First-principles data

| Compound | Space group | Case | Theory | Remark | Result | lab value |
|---|---|---|---|---|---|---|
| Au5PdSc4 | P4/mmm | - | DFT (r2SCAN) | - | G-modulus 42 GPa; Young's modulus of elasticity 113 GPa | - |
| silicon carbide | Pm-3n | - | hybrid DFT (HSE06) | - | calculated Eg^dir 3.05 eV; ρ_calc 2.66 g/cm3; E_compound − E_competing phases 248 meV atom⁻¹ | SiC (3C, F-43m): smallest direct gap 6.0 eV (298 K); SiC (α (hexagonal), P63mc): density 3.21 g/cm³ |
| Co9Al7 | Pm-3m | - | DFT (r2SCAN) | - | magnetization M 0.00 μ_B/atom | - |
| Ta8CN7 | Fm-3m | - | DFT (r2SCAN) | - | cell volume per atom 10.7 Å3/atom | - |
| Ca3LiNi8O16 | P1 | - | DFT (r2SCAN) | - | formation enthalpy -1.61 eV/atom | - |
| magnesium telluride | F-43m | - | r2SCAN+rVV10 | - | bulk elastic modulus 39 GPa | - |
| As2Cs2InNa(010) surface | Ibam | - | r2SCAN+rVV10 | - | γ_surf 0.19 J/m² | - |
| Sn3Ge | Pna21 | temperature: 300, bands: hse06, doping: 20 | Boltzmann transport at a constant relaxation time (r2SCAN's bands fitted to HSE06's, with spin-orbit coupling) | - | thermopower at 300 K for electron doping of 10²⁰ cm⁻³ within the constant scattering time approximation -28 μV K⁻¹; n-type conductivity mass at 300 K and a doping level of 10²⁰ cm⁻³ 0.13 m0; Fermi surface complexity factor at 300 K for an electron concentration of 10²⁰ cm⁻³ 1.9; maximum n-type power factor at 300 K (τ = 10 fs) 4.2 μW/(cm K²); best-axis power factor S²σ at optimal electron doping at 300 K for a relaxation time of 10 fs 26.6 μW/(cm K²); n-type PF_best/PF_worst at 300 K and the optimal doping for the best axis 3.9 | - |
| Ca7ZrN6 | Ibam | - | DFT (r2SCAN) | - | cell volume per atom 17.2 Å3/atom | - |
| Cs8O4Rb9(0001) surface | P-3 | - | r2SCAN+rVV10 | - | γ_surf 0.06 J/m² | - |
| KSiAsTe | Pca21 | - | DFT (r2SCAN) | - | maximum thickness-extensional electromechanical coupling k_t² 0.3 %; highest longitudinal piezoelectric charge constant 1.7 pC/N; e33,max 0.13 C m⁻²; largest transverse piezoelectric stress coefficient e31,f of a film clamped in plane 0.08 C m⁻²; g33,max 23.2 mV m/N; highest thin-film figure of merit for energy harvesting (e31,f²/ε) 0.1 GPa | - |
| CaCl6Cs2Sn | P4 | - | r2SCAN+rVV10 | - | G-modulus 10 GPa; Young's modulus of elasticity 25 GPa | - |
| Hg2PoSe | Pmmn | (012) surface | r2SCAN+rVV10 | perhaps lowered by a distortion | γ_surf 0.04 J/m² | - |
| orthorhombic tin monoselenide | Pnma | - | DFT (r2SCAN) | - | cell volume per atom 28.3 Å3/atom | SnSe (Fm-3m): volume 27.27 Å³/atom (diffraction) |
| beta-chromium(III) phosphate | - | - | r2SCAN+U | - | cell volume per atom 10.3 Å3/atom | CrPO4 (Imma): volume 11.74 Å³/atom (diffraction) |
| Ge2S2Sr | P-3m1 | - | r2SCAN+rVV10 | - | G-modulus 26 GPa; Young's modulus of elasticity 66 GPa | - |